Computed values

Calculations on GaAl$_{3}$P$_{2}$Bi$_{2}$ [R3m] (-1.5% (0001) biaxial strain) with PBEsol (remark: without LO-TO splitting) yield an ω$_{max}$(Γ) of 416 cm^-1.
Calculations on KNa$_{2}$VO$_{8}$ [I-42m] with PBEsol yield a direction-averaged hole mass m$_{h}$ (harmonic mean) of 5.192 m_0 and a maximum zone-centre vibrational frequency of the computational cell of 957.7 cm^-1.
Calculations on SrLaPd$_{6}$Au$_{4}$ [Immm] with HISS yield a V/N of 19.7 A^3/atom.
Calculations on Mn$_{4}$Al$_{4}$Si$_{3}$Ge [I4mm] with SevenNet-l3i5 (machine-learned potential) yield a polycrystalline transverse sound velocity of 2.489 km s⁻¹ and a Debye temperature (elastic) of 346.0 K.
With r²SCAN+D3(BJ)-ATM, we obtain for RbSrCO$_{3}$F [P-6m2] a V/N of 16.4 A^3/atom. Measurements on it find a volume of 16.65 Å³/atom (293 K, diffraction).
Calculations on Co$_{2}$Si [Fm-3m] with PBEsol yield a density of electronic states g(E) within roughly 0.4 eV on either side of the Fermi level of 1.431 states/eV per atom.
With SCAN, we obtain for Ba$_{4}$ZnAl [P4/mmm] (remark: doubtful: it includes the strain energy of another functional's geometry) an E$_{f}$ of -0.14 eV atom⁻¹.
Calculations on A15 V$_{3}$Al (uniaxial [110] strain of +1.5%) with PBEsol yield a V/N of 13.4 A^3/atom.
With LDA, we obtain for SiGe [Imm2] (-2.4% biaxial strain in the (001) plane) a computed E$_{gap}$ of 0.00 eV. Measurements on Si0.5Ge0.5 (alloy, amorphous) find an optical gap of 1.45 eV (film, hydrogenated a-Si,Ge:H, about 50 at.% Ge, glow discharge, Tauc plot).
With r²SCAN+D3(BJ)-ATM, we obtain for LaRh$_{2}$B$_{2}$N [I4/mmm] a V/N of 12.5 A^3/atom.
Calculations on chalcopyrite CdSiAs$_{2}$ [I-42d] with DD-r²SCANH yield a computed minimum direct band gap of 1.400 eV. Experiment gives it a band gap of 1.6 eV (chalcopyrite, 298 K).
Calculations on Zn$_{4}$S$_{2}$SeTe [P3m1] with PBEsol yield a Hill-averaged shear modulus G$_{H}$ of 29.18 GPa, an E$_{VRH}$ of 76.16 GPa, an elastic stiffness constant C$_{11}$ of 106.5 GPa, an elastic stiffness constant C$_{12}$ of 47.47 GPa and an elastic stiffness constant C$_{13}$ of 38.13 GPa.
Calculations on ThIn$_{2}$F$_{6}$ [P-62m] with PBEsol yield an electron effective mass of 0.55 m_0.
Calculations on ordered PbS$_{0.5}$Se$_{0.5}$ [C2/m] with HSE12s yield a computed minimum direct band gap of 0.735 eV. Experiment gives PbS0.5Se0.5 (alloy, Fm-3m) a band gap of 0.33 eV (300 K).
Calculations on FrCuS [Cmcm] with r2SCAN yield a lattice parameter a of 5.464 angstrom, a unit cell dimension b of 15.09 angstrom, a lattice constant c of 5.133 angstrom, a density ρ of 5.001 g/cm3 and a mean nearest-neighbor separation of 2.635 angstrom.
Calculations on GaAl$_{3}$N$_{2}$P$_{2}$ [P3m1] (+1.5% (0001) biaxial strain) with WC yield an energy difference ΔE with respect to the unstrained lattice of 4.316 meV per atom and an average in-plane normal stress (+ tensile, − compressive) of 3.045 GPa.
Calculations on MoAs$_{2}$ [C2/m] with LDA yield a density of electronic states g(E) within roughly 0.2 eV on either side of the Fermi level of 0.370 states/eV per atom.
Calculations on Ba2Sc2O5 [P4/mmm] with HSE06 yield a computed minimum direct band gap of 2.947 eV.
With LDA, we obtain for TaPt [R-3m] a density of electronic states g(E) within roughly 0.2 eV on either side of the Fermi level of 0.738 states/eV per atom and an average v$_{F}$ of 5.717 10⁵ m/s.
Calculations on C49 ZrSi$_{2}$ (12 GPa) with PBEsol yield a computed E$_{gap}$ of 0.00 eV. When ZrSi2 (Cmcm) at ambient pressure is measured, the band gap is 0 eV (metallic, no gap).
With B1WC, we obtain for ZnHfN$_{2}$ [P3m1] (20 GPa) a computed minimum direct band gap of 4.135 eV.
With r2SCAN, we obtain for Ag$_{4}$Cu$_{2}$Ga [I4/mmm] a density of electronic states g(E) within roughly 0.2 eV on either side of the Fermi level of 0.259 states/eV per atom.
Calculations on NiPt$_{3}$Si$_{8}$ [Pm-3m] with PBEsol yield a compression modulus of 155 GPa.
Calculations on RbCrS$_{2}$ [R3m] with PBEsol+SOC yield a largest atomic spin magnetic moment of 2.950 μB and a largest magnitude of the atomic orbital moment μ$_{L}$ of 0.023 μB.
Calculations on atokite (Pd$_{3}$Sn) (+2.4% (001) biaxial strain) with PET-OMat-S (machine-learned potential) (remark: without LO-TO splitting) yield an ω$_{max}$(Γ) of 187 cm^-1.
With MACE-MPA-0 (machine-learned potential), we obtain for Ca$_{6}$InGaO$_{2}$ [Fm-3m] (remark: without LO-TO splitting) an ω$_{max}$(Γ) of 299 cm^-1.
Calculations on SnSe$_{2}$ [R-3m] with rVV10 yield a softest optical mode frequency at q = 0 (negative if unstable) of 93.45 cm^-1.
With rVV10, we obtain for AlGaSSe$_{2}$ [R3m] a compression modulus of 40 GPa.
Calculations on ZrPt$_{6}$Si$_{4}$ [P-6m2] with HSE06 (remark: without LO-TO splitting) yield an ω$_{max}$(Γ) of 457 cm^-1.
With r2SCAN, we obtain for Mo$_{2}$C [P-3m1] (at the lattice parameters of Ta$_{2}$C) an electrical resistivity at 300 K of 20.3 μΩ-cm. Measurements on unstrained Mo2C (phase not stated) find a resistivity of 71 μΩ cm.
With SevenNet-l3i5 (machine-learned potential), we obtain for LiRuSb$_{2}$O$_{6}$ [R3] (at the lattice parameters of LiRuBi$_{2}$O$_{6}$) a softest optical mode frequency at q = 0 (negative if unstable) of 51.39 cm^-1.
With PET-OMAD-S (machine-learned potential), we obtain for BaAg$_{3}$Si [I4mm] a softest optical mode frequency at q = 0 (negative if unstable) of 44.41 cm^-1.